Simulation summary

[r2SCAN meta-GGA] Ta3VPd4 (I4mm): density = 13.28 g/cm³, mean distance to the nearest neighbour = 2.665 Å, lattice constant a = 4.597 Å, lattice constant c = 12.06 Å, mean distance from Ta to its 14 nearest neighbours = 2.941 Å, mean distance from V to its 14 nearest neighbours = 2.931 Å
[HSE03] Ta6Nb(1 0 0) slab (C2/m, No. 12), film thickness 15.4 Å: calculated band gap = 0.00 eV
[DSH] Cd6SeTe5 (P3m1), neutral Cd vacancy (site 4 of 6), 36-atom cell (remark: doubtful): net spin moment of the cell = 0.500 μB, largest spin moment on one atom = 0.128 μB
[WC] C15 NbCo2 (Fd-3m): density of states within about 0.4 eV of the Fermi level = 1.542 states/eV per atom
[SevenNet-0 (machine-learned potential)] In3Ga5N4As4 (P3m1): elastic constant C44 = 14.26 GPa, Poisson's ratio (Hill average) = 0.420
[r2SCAN meta-GGA] In2Ga2SnO8 (C2/m), neutral In-on-Ga antisite, 39-atom cell: mean outward shift of the defect site's first shell of neighbours = 0.131 Å, largest shift of a host atom = 0.223 Å
[HSE12s] Co2Pt2Ni3(1 0 0) slab (C2/m, No. 12), film thickness 8.0 Å: work function = 4.19 eV
[GFN1-xTB (tight binding)] AgCu2I4 (I-4): density of states within about 0.4 eV of the Fermi level = 1.462 states/eV per atom
[r2SCAN+D3(BJ)-ATM] InAl5P2Sb4 (P1, No. 1): calculated widest gap near the Fermi level = 0.753 eV, calculated gap between filled and empty levels = 0.753 eV
[HSE06 hybrid DFT] Na3CrO4, (100)-cut slab, roughly 10 angstroms thick, using the ordered phase's crystallographic axes, outermost oxygen atoms replaced by selenium (remark: doubtful): electron affinity = 4.50 eV
[MS-B86bl] ZrMoSe4, 2D form: electron affinity = 5.42 eV
[r2SCAN meta-GGA] Mg2CdZnS4 (I-42m), Ga substituting for Cd, 1 in 4: substitution energy = 1.40 eV
[r2SCAN+rVV10] Tl2O (R-3m, No. 166), 2D form, 2-layer: mean electron effective mass = 0.17 electron masses
[r2SCAN+SOC] HfAu2In (Fm-3m), Zn substituting for In, 1 in 8 (remark: doubtful: it includes the strain energy of another functional's geometry): substitution energy = -0.34 eV
[MS-PBEl] MgScNi, (001)-cut slab, roughly 8 angstroms thick, using the ordered phase's crystallographic axes, outermost magnesium atoms replaced by indium: density of states within about 0.2 eV of the Fermi level = 0.588 states/eV per atom
[LAK] TiCuAg3Al (Amm2) (remark: doubtful: it includes the strain energy of another functional's geometry): formation energy = 0.13 eV per atom
[DFT (PBEsol)] Hf4Co7Si6 (Im-3m, No. 229), substitutional Au on the Co site (AuCo) (6-fold site), on 1 of 14 sublattice sites: density of states within about 0.4 eV of the Fermi level = 0.572 states/eV per atom
[optPBE-vdW] FeSi2 (Cmce, No. 64), substitutional Mn on the Fe site (MnFe) (site 1 of 2), on 1 of 8 sublattice sites: net spin moment of the cell = 0.996 μB, largest spin moment on one atom = 0.870 μB
[r2SCAN+rVV10] rutile GeO2, substitutional Sn on the Ge site (SnGe), on 1 of 8 sublattice sites: calculated widest gap near the Fermi level = 2.347 eV, calculated gap between filled and empty levels = 2.347 eV [experiment: undoped GeO2 (rutile, P42/mnm): band gap = 4.68 eV (10 K, optical absorption)]
[MACE-MPA-0 (machine-learned potential)] Y4RuCu2Zn (R-3m, No. 166): lowest optical phonon at the zone centre (negative if imaginary) = 69.33 cm⁻¹
[HSE06 hybrid DFT] BeAg2SnS4(1 0 0) slab (I-4, No. 82), film thickness 8.4 Å: calculated smallest direct gap = 2.434 eV
[r2SCAN+D3(BJ)] BiO2(0 0 1) slab (C2/c, No. 15), film thickness 9.3 Å: surface energy = 1.45 J/m²
[DFT-LDA] α-MoB2 (P6/mmm): density of states within about 0.4 eV of the Fermi level = 0.502 states/eV per atom
[DFT (PBEsol)] HfTa4Si3(1 0 1) slab (I4/mcm, No. 140), film thickness 4.5 Å: surface energy = 2.25 J/m²
[N12] Co5NiSe8 (I-4m2, No. 119), neutral Ni-on-Se antisite defect (NiSe) (next to 4 Co), supercell of 28 atoms: density of states within about 0.4 eV of the Fermi level = 0.773 states/eV per atom, spin polarisation near the Fermi level = -11.78 %, net spin moment of the cell = 2.898 μB, largest spin moment on one atom = 1.359 μB
[r2SCAN meta-GGA] CoPTe (P213), (001) surface, 5.8 Å film: ionization potential = 4.87 eV
[SCAN+rVV10] RbBrCl2 (P6_3/mmc, No. 194), substitutional Te on the Br site (TeBr), on 1 of 8 sublattice sites (remark: doubtful: it includes the strain energy of another functional's geometry): substitution energy = 1.08 eV
[DFT (PBEsol)] Hf4ZrAl (P-6, No. 174): formation energy = -0.12 eV per atom
[rev-vdW-DF2] RuNi2Cu2(10-11) slab (R-3m, No. 166), film thickness 8.8 Å: density of states within about 0.2 eV of the Fermi level = 1.172 states/eV per atom
[r2SCAN meta-GGA] Ti7TaC4 (R3m, No. 160), neutral interstitial N (N_i), supercell of 24 atoms: largest shift of a host atom = 0.077 Å
[HSE06 hybrid DFT] M'-LuTaO4 (P2/c, No. 13): calculated band gap = 5.68 eV
[DFT (PBEsol)] YNi4GaAl2(11-20) slab (R-3m, No. 166), film thickness 6.0 Å: surface energy = 1.75 J/m²